Simulation summary

Compound & Symmetry & System & Method & Result & experiment \\
\hline
ordered CdS$_{0.5}$Se$_{0.5}$ & I$\bar{4}$2d & - & LDA & lowest optical phonon frequency at Γ (imaginary shown as negative) 45.11 1/cm & - \\
CoCd$_4$ & I4/m & (001) plane strained biaxially by +0.75% & PET-OMat-S (machine-learned potential) & lowest optical phonon frequency at Γ (imaginary shown as negative) 41.72 1/cm & - \\
MoWSi$_3$C$_5$ & R3m & - & PBEsol & lowest optical phonon frequency at Γ (imaginary shown as negative) 55.34 1/cm & - \\
MgCdZn2Se2S2 & C2 & - & r2SCAN & lowest optical phonon frequency at Γ (imaginary shown as negative) 66.97 1/cm & - \\
Ag$_2$Cs$_3$Cl & P4/mmm & - & PBEsol & lowest optical phonon frequency at Γ (imaginary shown as negative) 29.63 1/cm & - \\
Cd$_6$SSe$_5$ & P3m1 & - & r2SCAN & lowest optical phonon frequency at Γ (imaginary shown as negative) 21.79 1/cm; orientation-averaged phonon thermal conductivity at 300 K 6.353 W/mK; lattice thermal conductivity perpendicular to the c axis at 300 K 6.757 W/mK; direction-averaged lattice contribution to the thermal conductivity at 300 K with every element isotopically pure 6.479 W/mK & - \\
GaAl$_3$In$_2$As$_4$P$_2$ & Cm & pressure: 2 GPa & HSE06 & lowest optical phonon frequency at Γ (imaginary shown as negative) 40.82 1/cm & - \\
MgNiSi & P4/nmm & - & LDA & lowest optical phonon frequency at Γ (imaginary shown as negative) 165.7 1/cm & - \\
TaAlMg$_2$O$_6$ & Fm$\bar{3}$m & - & PBEsol & lowest optical phonon frequency at Γ (imaginary shown as negative) -310.1 1/cm; mean clamped-ion dielectric constant 4.468; zero-frequency electronic refractive index (directional average) 2.114; n$_e$ − n$_o$ 0.000 & - \\
ZnPb$_4$S$_3$Se$_2$ & I4mm & - & PET-OMat-S (machine-learned potential) & lowest optical phonon frequency at Γ (imaginary shown as negative) -110.3 1/cm & - \\
ordered Ta$_{0.5}$Nb$_{0.5}$Ru$_2$Cu & I4/mmm & - & SevenNet-0 (machine-learned potential) & lowest optical phonon frequency at Γ (imaginary shown as negative) 47.41 1/cm & - \\
Sn$_2$Cu$_2$Ni & P$\bar{6}$m2 & with the lattice vectors of PdCu$_2$Sn$_2$ & r2SCAN & lowest optical phonon frequency at Γ (imaginary shown as negative) 65.07 1/cm & - \\
Hf$_6$CNO & P312 & - & r2SCAN & lowest optical phonon frequency at Γ (imaginary shown as negative) 95.12 1/cm & - \\
vanadium dioxide & P6$_3$/mmc & - & HSE06+D3(BJ) & lowest optical phonon frequency at Γ (imaginary shown as negative) 39.94 1/cm & - \\
Sc$_4$Ca$_3$O$_9$ & R$\bar{3}$ & - & MACE-MPA-0 (machine-learned potential) & lowest optical phonon frequency at Γ (imaginary shown as negative) -217.6 1/cm & - \\
Sr$_5$Sb$_2$OTe & P4/mmm & with the lattice vectors of Ba$_5$Sb$_2$OTe & PBEsol & lowest optical phonon frequency at Γ (imaginary shown as negative) -62.13 1/cm & - \\
B2 ruthenium aluminide & Pm$\bar{3}$m & under biaxial strain of +1.5% in the (110) plane, other dimensions fixed & PBEsol & lowest optical phonon frequency at Γ (imaginary shown as negative) 292.6 1/cm & - \\
antiperovskite InSc$_3$N & - & -2.4% uniaxial strain parallel to [110] & r2SCAN & lowest optical phonon frequency at Γ (imaginary shown as negative) 151.6 1/cm & - \\
stannite CZTS & - & - & PBEsol & lowest optical phonon frequency at Γ (imaginary shown as negative) 73.29 1/cm; orientation-averaged phonon thermal conductivity at 300 K 13.25 W/mK; lattice thermal conductivity perpendicular to the c axis at 300 K 13.74 W/mK; lattice thermal conductivity κ$_L$ along c at 300 K 12.27 W/mK; direction-averaged lattice contribution to the thermal conductivity at 300 K with every element isotopically pure 13.54 W/mK & thermal conductivity 3 W/(m K) (300 K, measured total conductivity of a poor electrical conductor) \\
ordered Ga$_{0.4}$Al$_{0.6}$P$_{0.8}$As$_{0.2}$ & Imm2 & pressure: 2 GPa & HSE06 & lowest optical phonon frequency at Γ (imaginary shown as negative) 79.88 1/cm & - \\
TaWN & P31m & - & PBEsol & lowest optical phonon frequency at Γ (imaginary shown as negative) 107.1 1/cm; phonon resistivity ρ$_{ph}$ perpendicular to c at T = 300 K 69.85 μΩ cm; phonon contribution to the c-axis resistivity at 300 K 40.60 μΩ cm; electron-phonon coupling strength λ 0.726; 300 K electron mean free path 2.766 nm & - \\
ordered Cu$_2$Al$_{0.5}$Ga$_{0.5}$S$_3$ & Cm & (001) plane strained biaxially by +1.2% & PET-OMAD-S (machine-learned potential) & lowest optical phonon frequency at Γ (imaginary shown as negative) 61.52 1/cm & - \\
BaCaPd2Al4 & Amm2 & - & PBEsol & lowest optical phonon frequency at Γ (imaginary shown as negative) 85.23 1/cm; electron-phonon coupling strength λ 0.321; 300 K electron mean free path 8.822 nm & - \\
Ag$_2$BeGeS$_4$ & I$\bar{4}$ & - & PET-OMAD-S (machine-learned potential) & lowest optical phonon frequency at Γ (imaginary shown as negative) 39.92 1/cm; orientation-averaged phonon thermal conductivity at 300 K 1.627 W/mK; lattice thermal conductivity perpendicular to the c axis at 300 K 1.664 W/mK; lattice thermal conductivity κ$_L$ along c at 300 K 1.553 W/mK; direction-averaged lattice contribution to the thermal conductivity at 300 K with every element isotopically pure 1.636 W/mK & - \\
D022 Pt$_3$V & I4/mmm & (100) plane strained biaxially by +3% & MEAM (force field) & lowest optical phonon frequency at Γ (imaginary shown as negative) 119.5 1/cm & - \\
Zn$_4$BeS$_3$Te$_2$ & R3m & (10$\bar{1}$0) plane strained biaxially by +2% & r2SCAN & lowest optical phonon frequency at Γ (imaginary shown as negative) 36.17 1/cm & - \\
WTi$_2$Mg & P4/mmm & - & PBEsol & lowest optical phonon frequency at Γ (imaginary shown as negative) 159.2 1/cm & - \\
YGaAs2 & P-4m2 & - & PET-MAD-S 1.6 (machine-learned potential) & lowest optical phonon frequency at Γ (imaginary shown as negative) 42.56 1/cm & - \\
Pd$_5$Ti$_3$ & P4/mmm & - & MACE-MPA-0 (machine-learned potential) & lowest optical phonon frequency at Γ (imaginary shown as negative) 61.81 1/cm & - \\
AlCo$_2$FeC & P4/mmm & under biaxial strain of +2% in the (100) plane, other dimensions fixed & r2SCAN & lowest optical phonon frequency at Γ (imaginary shown as negative) 86.47 1/cm & - \\
PrOF & P4/nmm & - & PBEsol & lowest optical phonon frequency at Γ (imaginary shown as negative) 95.03 1/cm & - \\
SiAsS & P$\bar{1}$ & uniaxially strained by +2.4% along [100], zero transverse strain & PET-MAD-S 1.6+D3(BJ) (machine-learned potential) & lowest optical phonon frequency at Γ (imaginary shown as negative) 100.8 1/cm & - \\